First-principles data

Scandium on the hafnium site (ScHf) in hexagonal Hf3Zr3CoSb2 (P-62m) (dopant: Sc, 16.7%) was studied in DFT-r2SCAN, where its unit-cell parameter a equals 7.746 Å, its lattice parameter c equals 3.622 Å, its mean dopant–neighbour distance over the 2 closest atoms equals 2.613 Å and its volume change per atom equals 0.257 %.

orthorhombic ordered Ga0.25Al0.75P0.5As0.5 (Cmm2) was studied in DFT-r2SCAN, where its unit-cell parameter a equals 7.880 Å, its length of lattice vector b equals 7.880 Å and its lattice parameter c equals 5.574 Å.

Ag substituting for Pt in PtPd2Al (I4/mcm) (1 in 8) was studied in DFT-r2SCAN, where its unit-cell parameter a equals 5.405 Å, its lattice parameter c equals 8.021 Å, its mean dopant–neighbour distance over the 12 closest atoms equals 2.788 Å and its volume change per atom equals 0.562 %.

V substituting for Te in a sheet of Ti2TeSe6 (1 in 5) was studied in DFT-r2SCAN, where its unit-cell parameter a equals 3.674 Å, its length of lattice vector b equals 19.27 Å, its z_max − z_min of the atomic positions equals 3.181 Å, its mean dopant–neighbour distance over the 6 closest atoms equals 2.551 Å and its ΔA_atom/A_atom equals -1.852 %.

Within DFT-r2SCAN, trigonal ordered In1.5Al2.5N3P (P3m1) is found to have a unit-cell parameter a of 3.440 Å and a lattice parameter c of 22.82 Å.

Within DFT-r2SCAN, indium on the germanium site (InGe) in orthorhombic Sr2GeO4 (Fddd) (substitution level 1/4) is found to have a unit-cell parameter a of 6.680 Å, a length of lattice vector b of 10.66 Å, a lattice parameter c of 12.99 Å, a mean dopant–neighbour distance over the 4 closest atoms of 2.023 Å and a volume change per atom of 3.071 %.

orthorhombic Mn2Fe2Co3Ni9 (Pmm2) was studied in DFT-r2SCAN, where its unit-cell parameter a equals 3.519 Å, its length of lattice vector b equals 3.552 Å and its lattice parameter c equals 14.17 Å.

In the lab, La2Cu9Mn3P7 (P-6) shows a = 9.644, c = 3.903 Å (single crystal, 173 K, single-crystal X-ray diffraction). hexagonal La2Cu9Mn3P7 (P-6) was studied in DFT-r2SCAN (remark: not the ground state), where its unit-cell parameter a equals 9.614 Å and its lattice parameter c equals 3.902 Å.

Hafnium on the ruthenium site (Hf_Ru) in CsCl-type VRu (dopant: Hf, 25%) was studied in DFT-r2SCAN, where its unit-cell parameter a equals 3.038 Å, its mean dopant–neighbour distance over the 8 closest atoms equals 2.631 Å and its volume change per atom equals 5.325 %.

Within DFT-r2SCAN, lutetium on the strontium site (LuSr) in trigonal SrMg5Bi4 (P-3m1) (substitution level 1/4) is found to have a unit-cell parameter a of 4.744 Å, a lattice parameter c of 15.20 Å, a mean dopant–neighbour distance over the 6 closest atoms of 3.253 Å and a volume change per atom of -1.244 %.

In experiments on UCuSb2 (P4/nmm), c = 9.64 Å. Within DFT-PBEsol, tetragonal UCuSb2 (P4/nmm) is found to have a unit-cell parameter a of 4.295 Å and a lattice parameter c of 9.293 Å.

Strontium on the hafnium site (SrHf) in hexagonal Hf2S (P6_3/mmc) (substitution level 1/16) was studied in DFT-r2SCAN, where its unit-cell parameter a equals 3.413 Å, its lattice parameter c equals 11.91 Å, its mean dopant–neighbour distance over the 3 closest atoms equals 2.793 Å and its volume change per atom equals 3.351 %.

Tin on the sulfur site (SnS) (next to 2 Cu and 2 Ge) in orthorhombic Cu2GeS3 (Imm2) (substitution level 1/15) was studied in DFT-r2SCAN, where its unit-cell parameter a equals 3.795 Å, its length of lattice vector b equals 11.10 Å, its lattice parameter c equals 5.350 Å, its mean dopant–neighbour distance over the 4 closest atoms equals 2.621 Å and its volume change per atom equals 2.611 %.

Within DFT-r2SCAN, Hf substituting for Zr (16-fold site) in Zr4CuN2 (P21/m) (1 in 16) is found to have a unit-cell parameter a of 3.316 Å, a length of lattice vector b of 11.64 Å, a lattice parameter c of 5.777 Å, a mean dopant–neighbour distance over the 2 closest atoms of 2.271 Å and a volume change per atom of -0.264 %.

Within DFT-r2SCAN, antimony on the indium site (SbIn) in zinc blende InAs (F-43m) (substitution level 1/16) is found to have a unit-cell parameter a of 6.143 Å, a mean dopant–neighbour distance over the 4 closest atoms of 2.784 Å and a volume change per atom of 1.774 %.

hexagonal Y3Ir2NiAl3 (P-62m) was studied in DFT-r2SCAN, where its unit-cell parameter a equals 6.875 Å, its lattice parameter c equals 4.087 Å, its theoretical density equals 7.850 g/cm^3, its average nearest-neighbor distance equals 2.693 Å and its minimum atomic pair distance r_min equals 2.598 Å.